{"formula": "WMo₃S₈", "sg": "P6̄m2", "case": "neutral vacant tungsten site (VW), cell size N_atoms = 48", "xc": "PBE+D3(BJ)", "avg. 1NN radial relaxation around the defect (+ outward, − inward) [angstrom]": -0.003, "greatest distance moved by any host atom [angstrom]": 0.077}
{"formula": "Hf2Ta2VC5", "sg": "R3m", "xc": "MACE-MPA-0 (machine-learned potential)", "bulk modulus B [GPa]": 319}
{"formula": "Au2Cu", "sg": "P-3m1", "case": "Fe substituting for Cu, 1 in 9", "xc": "PBE", "unit-cell parameter a [angstrom]": 2.904, "length of lattice vector c [angstrom]": 6.687, "average distance from the dopant site to its 12 nearest neighbors [angstrom]": 2.792, "volume change per atom [%]": 0.210}
{"formula": "MnCoF4", "case": "(100) film, about 10 Å thick ({110} on the underlying tetragonal axes), with H for the outermost F", "xc": "PBE+U", "electron affinity [eV]": 3.55}
{"formula": "GeSb₂SeTe₃", "case": "neutral vacant tellurium site (VTe) (next to 3 Ge and 3 Sb) in a sheet, cell size N_atoms = 28", "xc": "PBEsol", "remark": "doubtful", "VBM depth below vacuum [eV]": 5.80}
{"formula": "Ta₂Mo₂SSe₇", "sg": "P3m1", "xc": "r²SCAN", "remark": "doubtful: it includes the strain energy of another functional's geometry", "ΔH_f [eV atom⁻¹]": -0.87}
{"formula": "Ag₂InGaTe₄", "sg": "I4̄", "xc": "r²SCAN", "bulk modulus B [GPa]": 44}
{"formula": "KCuNb₂O₆", "sg": "R32", "case": "neutral vacant copper site (VCu), cell size N_atoms = 40", "xc": "PBE", "avg. 1NN radial relaxation around the defect (+ outward, − inward) [angstrom]": 0.302, "greatest distance moved by any host atom [angstrom]": 0.302}
{"formula": "GeSiN₂O", "sg": "Cm", "case": "neutral vacant nitrogen site (VN) (next to 2 Ge and 1 Si), cell size N_atoms = 30", "xc": "PBEsol", "avg. 1NN radial relaxation around the defect (+ outward, − inward) [angstrom]": -0.109, "greatest distance moved by any host atom [angstrom]": 0.254}
{"formula": "GeSi₅ (100)", "sg": "I4̄m2", "case": "H-terminated 5.9 Å slab", "xc": "BLYP", "electron affinity [eV]": 2.93}
{"formula": "CdAl", "sg": "R-3m", "case": "(10-10) surface, 4.3 Å film", "xc": "PBEsol", "WF [eV]": 4.16}
{"formula": "GaAl₂P₃ (010)", "sg": "Imm2", "case": "thickness t = 11.6 Å", "xc": "r²SCAN", "remark": "doubtful: it includes the strain energy of another functional's geometry", "γ_surf [J m-2]": 1.07}
{"formula": "Ga₂AlSb₃", "sg": "P3m1", "xc": "PET-OMat-S+D3(BJ) (machine-learned potential)", "ΔH_f [eV atom⁻¹]": -0.08}
{"formula": "BiSbSeTe₂", "case": "arsenic replacing selenium (AsSe) in a sheet, sublattice concentration 1/4", "xc": "PW91", "WF [eV]": 5.13}
{"formula": "InCu₃O₂ (0001)", "sg": "R3̄m", "case": "thickness t = 9.8 Å", "xc": "PBE", "γ_surf [J m-2]": 0.10}
{"formula": "Hf₂TiSe₆", "sg": "C2/m", "case": "two-dimensional (2D) nanosheet, 2L", "xc": "PBE+D3(BJ)", "remark": "doubtful", "density of states within about 0.2 eV of the Fermi energy [states/eV per atom]": 0.129}
{"formula": "BaPbS₂O₆", "sg": "P2₁/m", "xc": "SevenNet-l3i5 (machine-learned potential)", "v_t (polycrystal) [km s⁻¹]": 1.791, "Debye temperature from elastic constants [K]": 233.5}
{"formula": "HfZrTiN₃", "sg": "C2", "case": "carbon replacing nitrogen (CN) (site 2 of 3), sublattice concentration 1/15", "xc": "vdW-DF-cx", "density of states within about 0.4 eV of the Fermi energy [states/eV per atom]": 0.361}
{"formula": "CdHgSSe", "sg": "P3m1", "case": "antimony replacing selenium (SbSe), sublattice concentration 1/9", "xc": "PBEsol", "remark": "doubtful: the moment doesn't fit the electron count, so bands are partly filled on this k-mesh", "total magnetization of the cell [Bohr magnetons]": 0.511, "highest spin moment of any atom [Bohr magnetons]": 0.087}
{"formula": "BaSrCd₂As₄O₁₄", "sg": "P1", "xc": "PBE", "m_e* [m_0]": 0.38}
{"formula": "SiSn", "sg": "P1", "case": "boron replacing silicon (BSi) (site 4 of 4), sublattice concentration 1/16", "xc": "r²SCAN", "unit-cell parameter a [angstrom]": 4.156, "b [angstrom]": 7.310, "length of lattice vector c [angstrom]": 7.317, "average distance from the dopant site to its 4 nearest neighbors [angstrom]": 2.284, "volume change per atom [%]": -2.752}
{"formula": "Cu₂GeSe₃ (010)", "sg": "Cc", "case": "thickness t = 11.9 Å", "xc": "PBE", "VBM depth below vacuum [eV]": 4.78}
{"formula": "Cs₂PbGeCl₆", "sg": "Fm3̄m", "xc": "SevenNet-0+D3(BJ) (machine-learned potential)", "remark": "doubtful: the cell and its end members may not have kept one structure", "E_mix (ref. CsGeCl₃ and CsPbCl₃, both R3m) [meV/atom]": 14.13}
{"formula": "HgZn7Se4S4", "sg": "Pm", "xc": "PBE", "mean atomic volume [Å³ per atom]": 22.7}
{"formula": "NbW2Mo3", "sg": "C2/m", "case": "(100) surface, 14.2 Å film", "xc": "MACE-MPA-0 (machine-learned potential)", "γ_surf [J m-2]": 3.81}
{"formula": "TaNbCo₄", "sg": "F4̄3m", "case": "neutral vacant cobalt site (VCo), cell size N_atoms = 24", "xc": "PBE", "remark": "doubtful", "total magnetization of the cell [Bohr magnetons]": 0.003, "highest spin moment of any atom [Bohr magnetons]": 0.000, "spin polarization near the Fermi level [%]": -5.04}
{"formula": "Cd3SeS2", "sg": "Imm2", "case": "(100) surface, 4.2 Å film", "xc": "HSE06@PBE", "electron affinity [eV]": 3.59}
{"formula": "Ti₂SiGe", "sg": "Pmmm", "case": "neutral vacant germanium site (VGe), 32 atoms per supercell, pure elements as reference", "xc": "PET-OMat-S (machine-learned potential)", "formation enthalpy [eV]": 2.01}
{"formula": "SrNiO₂ (001)", "sg": "Cmcm", "case": "thickness t = 7.4 Å", "xc": "PBEsol", "γ_surf [J m-2]": 1.03}
{"formula": "graphite (C)", "sg": "P63/mmc", "case": "sheet, 3 layers", "xc": "LDA", "remark": "doubtful", "WF [eV]": 4.64, "experiment": "C (monolayer graphene, P63/mmc): work function 4.52 eV (monolayer, scanning Kelvin probe force microscopy)"}
{"formula": "orthorhombic YCrO₃ (100)", "case": "thickness t = 11.1 Å", "xc": "PBEsol", "remark": "not the ground state", "electron affinity [eV]": 3.53}
{"formula": "NbSn₂ (010)", "sg": "Fddd", "case": "thickness t = 4.9 Å", "xc": "PBE", "theoretical E_gap [eV]": 0.00, "experiment": "bulk NbSn2 (Fddd): band gap 0 eV (a metal, no gap)"}